Computed values

formula; space group; case; theory; remark; result; lab value
Ba2Sb2O5; P21/c; -; r²SCAN; -; "mean electronic relative permittivity 4.571; long-wavelength refractive index (mean over directions) 2.138"; -
In2YLaS6; Pmn21; -; PBEsol; -; "mean electronic relative permittivity 8.660; long-wavelength refractive index (mean over directions) 2.943"; -
SrTlBr3; R3c; -; r²SCAN; -; "mean electronic relative permittivity 3.188; long-wavelength refractive index (mean over directions) 1.786; birefringence (extraordinary less ordinary index) -0.031"; -
Sr2AuAs; R3m; -; AK13; -; "mean electronic relative permittivity 6.816; long-wavelength refractive index (mean over directions) 2.611"; -
NiBaO3; P63mc; uniaxial strain ε = +1.6% along [1-100]; PBEsol; doubtful; "mean electronic relative permittivity 6.287; long-wavelength refractive index (mean over directions) 2.507"; -
BiAuKRb; P21/m; -; r²SCAN; doubtful; "mean electronic relative permittivity 7.608; long-wavelength refractive index (mean over directions) 2.758"; -
AuAg3Fr4S4; C2/m; -; r²SCAN; -; "mean electronic relative permittivity 4.029; long-wavelength refractive index (mean over directions) 2.007"; -
Be2ZnHgS4; P-42m; -; AK13; -; "mean electronic relative permittivity 5.309; long-wavelength refractive index (mean over directions) 2.304; birefringence (extraordinary less ordinary index) 0.063"; -
Be2MgSe3; Cc; -; r²SCAN; -; "mean electronic relative permittivity 5.153; long-wavelength refractive index (mean over directions) 2.270"; -
AgMgCl3; R-3; (0001) plane strained biaxially by +1.5%; PBEsol; -; "mean electronic relative permittivity 3.621; long-wavelength refractive index (mean over directions) 1.903; birefringence (extraordinary less ordinary index) -0.046; lowest optical phonon at the zone centre (negative if imaginary) 11.01 cm⁻¹"; -
SrCuTeF; P4/nmm; -; r²SCAN; -; "mean electronic relative permittivity 6.031; long-wavelength refractive index (mean over directions) 2.456"; -
ordered Mg0.6Zn0.4S0.6Se0.4; R3m; -; AK13; -; "mean electronic relative permittivity 4.054; long-wavelength refractive index (mean over directions) 2.014; birefringence (extraordinary less ordinary index) -0.069"; -
ordered Ga2Si0.5Ge1.5O7; R-3m; at the lattice parameters of In4SiGe3O14; r²SCAN; doubtful; "mean electronic relative permittivity 4.866; long-wavelength refractive index (mean over directions) 2.206"; -
CaS3; Aea2; (001) plane strained biaxially by -0.75%; r²SCAN+D3(BJ)-ATM; doubtful; "mean electronic relative permittivity 5.681; long-wavelength refractive index (mean over directions) 2.384"; -
Bi3SbIn4O12; Pm; -; r²SCAN+D4; -; "mean electronic relative permittivity 5.613; long-wavelength refractive index (mean over directions) 2.369"; -
SnRaLi2Se4; I-42m; -; r²SCAN; -; "mean electronic relative permittivity 5.108; long-wavelength refractive index (mean over directions) 2.260; birefringence (extraordinary less ordinary index) -0.013"; -
vacancy-ordered double perovskite Cs2HfBr6; Fm-3m; -; PBEsol; -; "mean electronic relative permittivity 3.527; long-wavelength refractive index (mean over directions) 1.878; birefringence (extraordinary less ordinary index) 0.000"; -
monoclinic Ga2S3; Cc; -; AK13; -; "mean electronic relative permittivity 4.740; long-wavelength refractive index (mean over directions) 2.177"; Ga2S3 (γ, F-43m): electronic permittivity 5.8 (298 K, infrared reflectivity)
Mg2HgBeSe4; R3m; at the lattice parameters of BeHgMg2S4; PBEsol; doubtful; "mean electronic relative permittivity 6.500; long-wavelength refractive index (mean over directions) 2.550"; -
In2Se5; I4/m; -; PBEsol; -; "mean electronic relative permittivity 11.41; long-wavelength refractive index (mean over directions) 3.377"; -
SnSe2; I-42d; -; PBEsol; doubtful; "mean electronic relative permittivity 8.511; long-wavelength refractive index (mean over directions) 2.917"; SnSe2 (P-3m1): electronic permittivity 9.4 (along c), refractive index 2.88 (along c)
AuYSTe; R-3m; -; PBEsol; doubtful; "mean electronic relative permittivity 12.76; long-wavelength refractive index (mean over directions) 3.572"; -
Ag4NaBr5; I4/mmm; at the lattice parameters of NaAg4Cl5; r²SCAN+D3(BJ)-ATM; -; "mean electronic relative permittivity 5.087; long-wavelength refractive index (mean over directions) 2.255; birefringence (extraordinary less ordinary index) -0.035"; -
ScZn2LiSe4; I-42m; under 1.5 GPa pressure; SG4; -; "mean electronic relative permittivity 6.443; long-wavelength refractive index (mean over directions) 2.538; birefringence (extraordinary less ordinary index) 0.070"; -
InNaRb2I4; P2/m; (100) biaxial strain, ε∥ = +1.5%, ε⊥ = 0; r²SCAN+D3(BJ)-ATM; -; "mean electronic relative permittivity 3.332; long-wavelength refractive index (mean over directions) 1.825"; -
Mg4SbAs7; P1; -; r²SCAN; -; "mean electronic relative permittivity 8.207; long-wavelength refractive index (mean over directions) 2.865"; -
BeCd3Te4; P-43m; -; PBEsol; doubtful; "mean electronic relative permittivity 8.569; long-wavelength refractive index (mean over directions) 2.927"; -
TaLa2NaS3O3; Pc; -; r²SCAN+D3(BJ)-ATM; -; "mean electronic relative permittivity 5.316; long-wavelength refractive index (mean over directions) 2.306"; -
Al2AgLiSe3Te; P1; -; r²SCAN; -; "mean electronic relative permittivity 5.641; long-wavelength refractive index (mean over directions) 2.375"; -
Ga2BaO4; Ama2; -; r²SCAN; -; "mean electronic relative permittivity 3.225; long-wavelength refractive index (mean over directions) 1.796"; -
ordered Ag2AuTa0.5Nb0.5Se3.5S0.5; Pm; -; r²SCAN; -; "mean electronic relative permittivity 5.720; long-wavelength refractive index (mean over directions) 2.392"; -
CuSc3O6; P-1; (010) plane strained biaxially by +3%; PBEsol; doubtful; "mean electronic relative permittivity 7.142; long-wavelength refractive index (mean over directions) 2.672"; -